Computed values

Task: estimate the DFT (r2SCAN) result for Ca2NiPd2 (Immm, no. 71).
Answer: V/N 20.1 Å³ per atom

Q: What does r2SCAN+rVV10 give for Rb2CuTaTe2Se2 (Fdd2, no. 43)?
A: The V/N is 33.5 Å³ per atom.

Task: estimate the DFT (r2SCAN) result for RbHf4Ta2N9 (Cmmm, no. 65).
Answer: V/N 13.2 Å³ per atom

Task: estimate the DFT (r2SCAN) result for CsLi5Nb6O12 (P-3, no. 147).
Answer: V/N 11.8 Å³ per atom

Q: What does DFT (r2SCAN) give for HgTa2O6 (Pbcn, no. 60)?
A: The V/N is 13.0 Å³ per atom.

Task: estimate the r2SCAN0 result for Ca2BN2H (I4/mmm, no. 139).
Answer: V/N 12.4 Å³ per atom
Measurements on Ca2BN2H (Pnma) find a volume of 14.04 Å³/atom (diffraction).

Q: What does DFT (r2SCAN) give for Hf3PtB4 (P-6m2, no. 187)?
A: The V/N is 12.0 Å³ per atom.

Task: estimate the DFT (r2SCAN) result for KSr15MgAl7Nb8O48 (R3m).
Answer: V/N 11.9 Å³ per atom

Q: What does DFT (r2SCAN) give for Ni3Te (I4/mmm)?
A: The V/N is 16.4 Å³ per atom.

Task: estimate the r2SCAN+U result for Ca3V17O20 (C2/m, no. 12).
Answer: V/N 10.6 Å³ per atom

Q: What does r2SCAN+rVV10 give for NbMo2O8 (Cm)?
A: The V/N is 13.7 Å³ per atom.

Q: What does r2SCAN+U give for Sr8Cu4(NO4)(AsO4)7 (Pm)?
A: The V/N is 15.1 Å³ per atom.

Task: estimate the r2SCAN+rVV10 result for RbSc7Ta2B16O2 (P2/m, no. 10).
Answer: V/N 10.3 Å³ per atom

Task: estimate the r2SCAN+rVV10 result for SrPd(SO3)2 (P-1, no. 2).
Answer: V/N 16.1 Å³ per atom

Task: estimate the r2SCAN+rVV10 result for Pb2CdS3 (P2_1/m, no. 11).
Answer: V/N 24.1 Å³ per atom

Q: What does DFT (r2SCAN) give for Ti6Cu8O3 (P-3, no. 147)?
A: The V/N is 11.9 Å³ per atom.

Q: What does r2SCANh give for Y11Ga20AsO48 (P1, no. 1)?
A: The V/N is 11.5 Å³ per atom.

Q: What does r2SCAN+rVV10 give for CsGaSe2 (C2/m, no. 12)?
A: The V/N is 33.3 Å³ per atom.

Q: What does hybrid DFT (HSE06) give for Ac2O3 (Ia-3)?
A: The V/N is 20.4 Å³ per atom.
In the lab, Ac2O3 (P-3m1) shows a volume of 18.16 Å³/atom (diffraction).

Q: What does r2SCAN+rVV10 give for KAg2VO4 (I-42m, no. 121)?
A: The V/N is 14.8 Å³ per atom.

Task: estimate the r2SCAN+rVV10 result for ordered MgIn0.2Al1.8Te4 (I-4, no. 82).
Answer: V/N 32.6 Å³ per atom

Q: What does DFT (r2SCAN) give for Sr2Rh3 (R-3m)?
A: The V/N is 23.1 Å³ per atom.

Task: estimate the DFT (r2SCAN) result for La3O2(O2)3 (Cm).
Answer: V/N 14.3 Å³ per atom

Q: What does DFT (r2SCAN) give for ThTc4Ge2 (Pnnm, no. 58)?
A: The V/N is 17.0 Å³ per atom.

Task: estimate the r2SCAN+rVV10 result for (N2Se2S)(CF3SO3) (P2_1/c, no. 14).
Answer: V/N 15.2 Å³ per atom
In experiments on it, the volume is 15.96 Å³/atom (diffraction).

Task: estimate the DFT (LDA) result for Sc3Hf4NbN8 (P4/mmm, no. 123).
Answer: V/N 10.9 Å³ per atom

Q: What does r2SCAN+U give for CeNi2O4 (P4/nmm)?
A: The V/N is 11.2 Å³ per atom.

Task: estimate the r2SCAN+U result for Cu2Ti5O11 (P-1, no. 2) (non-spin-polarized).
Answer: V/N 13.0 Å³ per atom

Q: What does DFT (r2SCAN) give for Ti3IrO (Cmcm, no. 63)?
A: The V/N is 13.4 Å³ per atom.

Task: estimate the DFT (r2SCAN) result for Zr3NiPt2In2Sb (Imm2, no. 44).
Answer: V/N 20.9 Å³ per atom

Q: What does hybrid DFT (HSE06) give for lanthanum indium oxide (R-3, no. 148)?
A: The V/N is 15.5 Å³ per atom.
In the lab, LaInO3 (Pnma) shows a volume of 13.97 Å³/atom (295 K, diffraction).

Q: What does DFT (r2SCAN) give for NbPd3Te (Pmmm, no. 47)?
A: The V/N is 19.5 Å³ per atom.